Simulation summary

DFT-r2SCAN gives stannite-type copper cadmium tin selenide (-2.4% (001) biaxial strain) a calculated bandgap energy of 0.00 eV. In experiments on unstrained Cu2CdSnSe4 (stannite, I-42m), the band gap is 0.94 eV (300 K, direct, average or recommended value).

r²SCAN+rVV10 predicts that GaBAsP (space group R3m, No. 160) has a unit-cell parameter a of 3.609 Å, a unit-cell edge length c of 17.89 Å, a D_calc of 4.602 g cm⁻³, an average nearest-neighbour interatomic distance of 2.093 Å, a smallest first-neighbour distance of arsenic of 2.188 Å and a distance from As to its farthest first-shell neighbor of 2.430 Å.

GW (G0W0 from PBE) gives rock-salt CsF (space group Fm-3m) a calculated bandgap energy of 8.27 eV. Experimentally, it has a band gap of 10.0 eV.

DFT (LDA) gives Cd2Mn3O8 (space group C2/m, No. 12) (-1.5% (010) biaxial strain) a magnetic moment per atom of 0.69 μB per atom.

DFT-r2SCAN gives Cs5Cl4I (space group P4/mmm, No. 123) (remark: doubtful: it includes the strain energy of another functional's geometry) a formation enthalpy of -2.06 eV atom⁻¹.

DFT-r2SCAN predicts that WSiC2 (space group Pm) has a D_calc of 8.398 g cm⁻³, an average nearest-neighbour interatomic distance of 1.909 Å, a unit-cell parameter a of 5.565 Å, a unit-cell edge length b of 3.105 Å, a unit-cell edge length c of 13.50 Å and a conventional unit cell angle β of 91.05 deg.

PBE+D3(BJ) predicts that LiBaP (space group P-62m, No. 189) has a mean atomic volume of 25.0 A^3/atom.

DFT-r2SCAN gives RuNbN (space group P3m1, No. 156) an electronic DOS in a window of about ±0.2 eV centered on the Fermi energy of 0.654 states/eV per atom and a mean magnitude of the group velocity on the Fermi surface of 4.451 10⁵ m/s.

SevenNet-l3i5 (machine-learned potential) gives TiSnS4 (space group Imma) an incompressibility of 39 GPa.

DFT-r2SCAN gives a two-dimensional (2D) nanosheet of WMoS3Se (ε_yy = +1.6%, other strain components zero, y in-plane and ⊥ shortest lattice vector) a hole effective mass (harmonic mean over directions) of 2.217 m_0, a ΔE vs. the undeformed cell of 3.060 meV per atom and a uniaxial stress (tension positive) of 2.126 N/m.

DFT-PBEsol predicts that GeSiO4 (space group C2221, No. 20) (+1% biaxial strain parallel to (010), zero out-of-plane strain) has a ΔE vs. the undeformed cell of 0.426 meV per atom and a mean in-plane stress σ_∥ (positive = tensile) of 0.444 GPa.

MACE-MPA-0 (machine-learned potential) gives CrTa (space group Cmmm, No. 65) an incompressibility of 240 GPa.

MACE-MPA-0 (machine-learned potential) predicts that Pb2SnNb3O9 (space group P4/mmm, No. 123) has a polycrystalline shear modulus in the Voigt-Reuss-Hill approximation of 47.73 GPa, an E_VRH of 131.9 GPa, a stiffness matrix element C11 of 281.4 GPa, a stiffness matrix element C12 of 135.0 GPa, a stiffness matrix element C13 of 138.3 GPa and a stiffness matrix element C33 of 281.8 GPa.

HSE06@PBE predicts that ruthenium monosilicide (space group F-43m, No. 216) has a calculated bandgap energy of 0.40 eV. Experiment gives RuSi (P213) a band gap of 0.31 eV (activated resistivity).

DFT (LDA) predicts that HfZrTiN3 (space group I4mm, No. 107) has an electronic DOS in a window of about ±0.2 eV centered on the Fermi energy of 0.339 states/eV per atom.

DFT-PBEsol predicts that Ti4AgCu3 (space group Amm2, No. 38) (+1% (001) biaxial strain) has a distance from Ag to its farthest first-shell neighbor of 2.720 Å and an out-of-plane strain ε_⊥ for the (001) orientation of -1.147 %.

DFT (LDA) gives GaAl2BN4 (space group Pmm2) an electron effective mass m* of 0.37 m_0.

PBE0@PBE predicts that In3Ga2AlN6 (space group P3m1, No. 156) (under +1.5% shear between [11-20] and [1-100]) has a calculated bandgap energy of 2.09 eV.

DFT (LDA) gives WTi3Si4 (space group Pmm2) (at 8 GPa) an electronic DOS in a window of about ±0.2 eV centered on the Fermi energy of 0.486 states/eV per atom.

GFN1-xTB (tight binding) predicts that alpha-silicon nitride (space group P31c, No. 159) (+0.8% (10-10) biaxial strain) has a mean atomic volume of 11.5 A^3/atom. Experimentally, unstrained Si3N4 (P31c) has a volume of 10.49 Å³/atom (diffraction).

DFT-PBE gives wurtzite ZnSe (space group P63mc) a stiffness matrix element C33 of 113.5 GPa, a stiffness matrix element C44 of 22.20 GPa, a ν_H of 0.297, a longitudinal wave speed c_L in a polycrystal of 4.269 km/s, a transverse sound velocity v_t of the polycrystalline aggregate of 2.293 km/s and a Debye temperature from elastic constants of 265.7 K. Experiment gives ZnSe (F-43m) a longitudinal speed of sound of 4.37 km/s, a transverse speed of sound of 2.46 km/s and a Debye temperature of 276 K (calorimetric, T→0 limit from published cryogenic heat capacities). Experiment gives ZnSe (zinc blende, F-43m) a Poisson's ratio of 0.28.

DFT (LDA) predicts that Tl2CsScF6 (space group I4/m, No. 87) (remark: doubtful) has a hole effective mass (harmonic mean over directions) of 1.412 m_0.

DFT-r2SCAN gives HfZr2N3 (space group C2/m, No. 12) (under +4.5% shear between [100] and [010]) a calculated bandgap energy of 0.00 eV.

vdW-DF predicts that Y4BiAsO4 (space group C2/m, No. 12) (-1.5% strain applied along the [010] axis) has an electronic DOS in a window of about ±0.2 eV centered on the Fermi energy of 0.141 states/eV per atom, a ΔE vs. the undeformed cell of 1.496 meV per atom and a uniaxial stress σ (positive in tension) of -1.360 GPa.

MACE-MPA-0 (machine-learned potential) gives CdTiSi2O7 (space group C2) a mean atomic volume of 11.8 A^3/atom.

DFT (LDA) gives PdPtNi2O4 (space group C2/m, No. 12) (+1.2% (100) biaxial strain) a mean atomic volume of 10.3 A^3/atom.

PBE+U gives Pb2ZnV2O8 (space group Cmce, No. 64) a magnetic moment per atom of 0.00 μB per atom.

DFT-PBEsol gives a two-dimensional (2D) nanosheet of CoPS4 a calculated E_g^dir of 0.976 eV.

LAK predicts that ZrTiSi4 (space group C2/m, No. 12) (remark: doubtful: it includes the strain energy of another functional's geometry) has a formation enthalpy of -0.45 eV atom⁻¹.

DFT-r2SCAN predicts that tetragonal tungsten disilicide (space group I4/mmm, No. 139) (remark: doubtful: it includes the strain energy of another functional's geometry) has a formation enthalpy of -0.31 eV atom⁻¹. Measurements on WSi2 (I4/mmm) find a formation enthalpy of -22.2 kcal/mol (298 K, listed as formation energy).

SCAN gives FeWSn2 (space group P21, No. 4) a magnetic moment per atom of 0.58 μB per atom.

MACE-MPA-0 (machine-learned potential) gives CuAu-ordered Ga2AsSb (space group P-4m2) (+2.4% biaxial strain in the (001) plane) (remark: without LO-TO splitting) a top zone-centre optical mode of 218 cm⁻¹.